{"formula": "ZrS", "sg": "P4/nmm", "case": "+2% biaxial strain in the (001) plane", "xc": "PET-MAD-S 1.6 (machine-learned potential)", "average volume per atom [Å³ per atom]": 18.8, "experiment": "unstrained ZrS (P4/nmm): volume 19.88 Å³/atom (diffraction)"}
{"formula": "ScTlS2", "sg": "R-3m", "xc": "LDA", "theoretical energy band gap [eV]": 0.65, "experiment": "ScTlS2 (P63/mmc): band gap 1.51 eV (optical)"}
{"formula": "GeSn3", "sg": "Cmme", "xc": "r²SCAN+rVV10", "remark": "doubtful: it includes the strain energy of another functional's geometry", "enthalpy of formation [eV per atom]": 0.14}
{"formula": "W2NbIr", "sg": "Ama2", "xc": "PBEsol", "electronic density of states near the Fermi level (within about 0.2 eV) [states/eV per atom]": 1.004, "Hill shear modulus [GPa]": 130.5, "E_VRH [GPa]": 341.8, "Poisson's ratio νH in the Hill approximation": 0.310, "isotropic aggregate VP [km/s]": 5.248, "aggregate shear-wave velocity VS [km/s]": 2.755}
{"formula": "ordered GaTe0.5Se0.5", "sg": "R-3m", "case": "+4.5% shear strain between [11-20] and [1-100]", "xc": "r²SCAN", "remark": "doubtful: the differences between the cells may be largely numerical noise or rounding", "directionally averaged bare plasma frequency [eV]": 7.186, "bulk resistivity × MFP, directional mean [10⁻¹⁶ Ω m²]": 10.40}
{"formula": "WMoPtAl", "sg": "F-43m", "case": "on the lattice of WMoNiAl", "xc": "HSE06", "theoretical energy band gap [eV]": 0.00}
{"formula": "YSc2AlN4", "sg": "R-3m", "case": "-0.8% biaxial strain in the (10-10) plane", "xc": "HSE06", "(10-10) out-of-plane strain [%]": 0.523}
{"formula": "YCrSi", "sg": "P4/nmm", "xc": "PBEsol", "remark": "not the ground state; doubtful", "lowest ω_opt(Γ) (< 0 if imaginary) [cm-1]": -71.34}
{"formula": "SrCaN2H", "sg": "P-1", "xc": "PBEsol", "enthalpy of formation [eV per atom]": -0.66}
{"formula": "HfPtNiZn", "sg": "F-43m", "case": "+1% biaxial strain in the (111) plane", "xc": "HSE12+SOC", "theoretical energy band gap [eV]": 0.00}
{"formula": "V4B2SnGe", "sg": "P-6m2", "xc": "r²SCAN", "300 K lattice-scattering resistivity in the basal plane [μΩ-cm]": 27.97, "phonon-limited resistivity along the c axis at 300 K [μΩ-cm]": 42.55, "λep": 0.333, "electron mean free path at 300 K [nm]": 5.065}
{"formula": "Ca4BiSeSI", "sg": "I-4m2", "xc": "HISS+SOC", "aggregate shear-wave velocity VS [km/s]": 2.484, "θD from elastic constants [K]": 264.7}
{"formula": "TiPt4Al", "sg": "Cmmm", "xc": "MVS", "electronic density of states near the Fermi level (within about 0.2 eV) [states/eV per atom]": 0.444}
{"formula": "ordered TiS1.5Te0.5", "sg": "P3m1", "xc": "LDA", "electronic density of states near the Fermi level (within about 0.2 eV) [states/eV per atom]": 0.367}
{"formula": "Cr3Si-type V3Pt", "case": "-0.75% uniaxial strain along [110]", "xc": "r²SCAN+SOC", "average volume per atom [Å³ per atom]": 13.6, "experiment": "unstrained V3Pt (Pm-3n): volume 13.89 Å³/atom (diffraction)"}
{"formula": "LaNi3Cu2", "sg": "P6/mmm", "case": "+1.2% biaxial strain in the (0001) plane", "xc": "PBEsol", "average volume per atom [Å³ per atom]": 14.4}
{"formula": "In6NP2As3", "sg": "P3m1", "case": "+2% biaxial strain in the (0001) plane", "xc": "r²SCAN+D3(BJ)-ATM", "ΔE vs. the undeformed cell [meV/atom]": 8.150, "average in-plane stress (tensile positive) [GPa]": 2.538}
{"formula": "AgIn4AlSe8", "sg": "P-42m", "xc": "r²SCAN+SOC", "enthalpy of formation [eV per atom]": -0.70}
{"formula": "Ac2Lu2Te5S", "sg": "Cm", "xc": "BEEF-vdW", "lowest ω_opt(Γ) (< 0 if imaginary) [cm-1]": 34.94}
{"formula": "scheelite-type BaMoO4", "sg": "I41/a", "case": "+2.4% uniaxial strain along [100]", "xc": "SevenNet-0 (machine-learned potential)", "average volume per atom [Å³ per atom]": 17.6, "experiment": "unstrained BaMoO4 (I41/a): volume 16.67 Å³/atom (298 K, diffraction)"}
{"formula": "Mn3NiAs", "sg": "P-4m2", "xc": "PBEsol", "remark": "doubtful", "mass per unit volume [g/cc]": 6.143, "average distance from each atom to its closest neighbor [angstrom]": 2.354, "a-axis length [angstrom]": 3.826, "c [angstrom]": 5.511, "⟨d⟩ from the Ni site to its 8 NNs [angstrom]": 2.539}
{"formula": "MgZn5O6", "sg": "P-3m1", "case": "+1% uniaxial strain along [0001], other dimensions held", "xc": "MACE-MPA-0 (machine-learned potential)", "ΔE vs. the undeformed cell [meV/atom]": 0.930, "tension-positive uniaxial stress [GPa]": 2.929}
{"formula": "B3P2Bi", "sg": "P3m1", "xc": "LDA", "remark": "doubtful: it includes the strain energy of another functional's geometry", "enthalpy of formation [eV per atom]": 0.20}
{"formula": "Ba2AuAs", "sg": "Fm-3m", "xc": "r²SCAN+D3(BJ)", "theoretical energy band gap [eV]": 0.78}